Calculated properties

Q: What does DFT (r2SCAN) give for AuCuY$_2$ (Fm-3m, cubic)?
A: The average volume per atom is 22.0 Å^3/atom.

Q: What does DFT (PBEsol) give for Zn$_2$Be$_2$STe$_3$ (Pm, monoclinic)?
A: The reciprocal of the direction-averaged inverse hole effective mass is 0.276 m0, the modulus of rigidity (Hill average) is 33.39 GPa, the polycrystalline Young's modulus (Hill) is 84.55 GPa, the Poisson's ratio (Voigt–Reuss–Hill average) is 0.266 and the longitudinal sound velocity v$_l$ (polycrystalline) is 4.507 km s⁻¹.

Task: estimate the DFT (PBEsol) result for Ba2LaZrO6 (C2/m) (at 8 GPa).
Answer: DOS within ~0.2 eV of E$_F$ 0.790 states/eV per atom

Q: What does DFT (r2SCAN) give for AgMg$_2$BaSi (I4mm, tetragonal)?
A: The formation energy is -0.32 eV per atom.

Q: What does PET-OMat-S (machine-learned potential) give for ZnO (zinc(II) oxide) (P3m1, trigonal) (+2.4% biaxial strain parallel to (0001), zero out-of-plane strain)?
A: The minimum optical phonon frequency ω$_{min}$ at the Γ point (imaginary modes negative) is 61.23 1/cm.

Task: estimate the WC result for CuNiTe (F-43m, cubic).
Answer: average volume per atom 16.2 Å^3/atom

Task: estimate the DFT (PBEsol) result for AlWO$_4$ (Cmmm, orthorhombic).
Answer: average volume per atom 9.9 Å^3/atom
When AlWO4 (C2/m) is measured, the volume is 9.78 Å³/atom (diffraction).

Task: estimate the r²SCAN+D3(BJ) result for ordered Ba$_{0.75}$Ca$_{0.25}$O (Cmmm, orthorhombic) (remark: without LO-TO splitting).
Answer: highest-frequency Γ mode without LO–TO splitting 447 1/cm

Task: estimate the DFT (PBEsol) result for CsKZrF6 (P312).
Answer: theoretical band gap 6.98 eV

Q: What does DFT (r2SCAN) give for ordered Hf$_{0.25}$Zr$_{0.75}$N (Pmmm, orthorhombic)?
A: The cell parameter a is 3.227 Å, the lattice parameter b is 4.569 Å, the unit-cell edge length c is 6.472 Å, the calculated density is 8.844 g/cm3 and the mean nearest-neighbour (NN) spacing is 2.265 Å.

Task: estimate the hybrid DFT (HSE06) result for CuInS$_2$ (copper indium sulfide) (I-42d, tetragonal) (lattice parameters set to CuInSe$_2$ values).
Answer: theoretical min. direct gap 0.877 eV
In the lab, unstrained CuInS2 (I-42d) shows a band gap of 1.55 eV (bulk).

Task: estimate the DFT (PBEsol) result for Nb$_2$Se$_3$ (P2$_1$/m, monoclinic) (remark: without LO-TO splitting).
Answer: highest-frequency Γ mode without LO–TO splitting 314 1/cm

Q: What does hybrid DFT (HSE06) give for LiAuCa (Imm2, orthorhombic) (external pressure of 6 GPa)?
A: The theoretical band gap is 0.00 eV.
In experiments on LiAuCa (Pnma) at ambient pressure, the band gap is 0 eV (metallic, no gap).

Task: estimate the DFT (r2SCAN) result for LuKO$_2$ (R3m, rhombohedral).
Answer: average electron effective mass 0.42 m0

Q: What does PET-OMat-S+D3(BJ) (machine-learned potential) give for Al$_2$In$_2$SSe$_3$ (Cm, monoclinic)?
A: The modulus of rigidity (Hill average) is 15.32 GPa, the polycrystalline Young's modulus (Hill) is 38.71 GPa, the Γ-point frequency of the computational cell's topmost phonon branch is 377.0 1/cm and the Poisson's ratio (Voigt–Reuss–Hill average) is 0.264.

Q: What does DFT (r2SCAN) give for rutile SnO2 (P42/mnm) (-2% uniaxial strain along [001])?
A: The ΔE vs. the undeformed cell is 5.407 meV atom⁻¹ and the axial stress under uniaxial loading (tensile positive) is -6.995 GPa.